1. LiAgAl₂ in P4/mmm, no. 123, keeping the PdAgAl₂ lattice: DFT (PBEsol) in-plane ρλ product 11.53 10⁻¹⁶ Ω m², c-axis resistivity–mean free path product 9.014 10⁻¹⁶ Ω m²
2. CsKAsH in P3m1, no. 156, keeping the CsKPH lattice: DFT (PBEsol) computed minimum direct energy gap 1.200 eV
3. Be3MgS3Se in P3m1: B3LYP computed minimum direct energy gap 4.989 eV
4. marshite (copper(I) iodide): PET-OMAD-S (machine-learned potential) longitudinal wave speed c_L in a polycrystal 3.397 km/s, transverse acoustic velocity v_T in polycrystalline form 1.594 km/s, Debye temperature from elastic constants 179.3 K [experiment: longitudinal speed of sound 2.797 km/s (zincblende, single crystal, 300 K, Hill average of single-crystal constants, ultrasonic pulse), Debye temperature 181 K (zincblende)]
5. AgAlTe₂ (silver aluminum telluride) in Pmn2₁, no. 31, (100) biaxial strain, ε = +1.6%: HSE06 hybrid DFT atomic volume 31.7 Å³/atom [experiment: unstrained AgAlTe2 (I-42d): volume 29.31 Å³/atom (diffraction)]
6. RbVCl₃ in P6₃/mmc, no. 194: WC (remark: not the ground state) computed band gap E_g 0.29 eV
7. BaTiO₃ (barium titanate) in R3̄, no. 148, keeping the BaZrO₃ lattice: SCAN+rVV10 computed band gap E_g 3.65 eV [experiment: unstrained BaTiO3 (tetragonal, P4mm): band gap 3.2 eV (approximate)]
8. Na₂InRhCl₆ in R3, no. 146: PET-OMat-S+D3(BJ) (machine-learned potential) ΔE_f -1.31 eV atom⁻¹
9. SrCaAuCu in Amm2, no. 38: DFT (PBEsol) bulk modulus B_0 42 GPa
10. Ti₄Rh in R3̄m, no. 166: DFT (PBEsol) bulk modulus B_0 148 GPa
11. VRuF₆ in R3̄, no. 148: MS-B86bl magnetization M 0.12 Bohr magnetons per atom
12. Pb₂Zn₂S₃Te in Pm, no. 6: DFT (PBEsol) bulk modulus B_0 46 GPa
13. VRh in Pm-3m: DFT-LDA density of states within about 0.2 eV of the Fermi energy 1.708 states/eV per atom, Fermi-surface average of v_F 2.921 10⁵ m/s, degree of spin polarisation around E_F 33.07 %, largest single-site spin moment (m_max) 1.022 Bohr magnetons
14. Zn5S3Te2 in C2, +1.5% uniaxial strain along [010]: HSE06 hybrid DFT computed minimum direct energy gap 2.430 eV, strain energy 0.852 meV per atom, uniaxial stress (tension positive) 0.796 GPa
15. GaSb (gallium antimonide), at a pressure of 3 GPa: B3PW91 computed band gap E_g 1.37 eV [experiment: GaSb (zincblende, F-43m) at ambient pressure: band gap 0.75 eV (300 K)]
16. chalcopyrite zinc tin arsenide, (001) biaxial strain, ε = -0.5%: r2SCAN meta-GGA computed minimum direct energy gap 0.336 eV [experiment: unstrained ZnSnAs2 (I-42d): band gap 0.7 eV]
17. BaCaMgTe₃ in Cmcm, no. 63: r2SCAN meta-GGA lattice parameter along the a axis 4.623 Å, length of lattice vector b 15.33 Å, length of lattice vector c 11.85 Å, calculated density 4.625 g/cm³, average nearest-neighbor distance ⟨d_NN⟩ 2.973 Å, min. Ba–1NN distance 3.555 Å
18. Ga₃AlSb₂P₂ in Cmm2, no. 35: mBJ hole conductivity effective mass (directional harmonic mean) 0.211 m0
19. Hf2SnGeO8 in C222: r2SCAN+D3(BJ) CBM effective mass 0.46 m0
20. Al₃N₂As in P3m1, no. 156, keeping the Ga₃N₂As lattice: r2SCAN meta-GGA density of states within about 0.4 eV of the Fermi energy 0.090 states/eV per atom
21. MgGeP₂O₈ in C2/m, no. 12, [001] axis strained uniaxially by +2%: r2SCAN meta-GGA (remark: without LO-TO splitting) highest optical phonon frequency at Γ 1246 cm⁻¹
22. K₂Mg₂Si₂O₇ in P3̄1m, no. 162, at a pressure of 3 GPa: DFT (PBEsol) atomic volume 11.1 Å³/atom
23. BaSrCdAs₂ in Cmc2₁, no. 36: DFT-LDA ΔE_f -1.11 eV atom⁻¹
24. SrPtCuZn in R3m, no. 160, [11̄00] axis strained uniaxially by +1.6%: DFT (PBEsol) density of states within about 0.2 eV of the Fermi energy 0.391 states/eV per atom, Fermi-surface average of v_F 6.144 10⁵ m/s, strain energy 1.790 meV per atom, uniaxial stress (tension positive) 1.638 GPa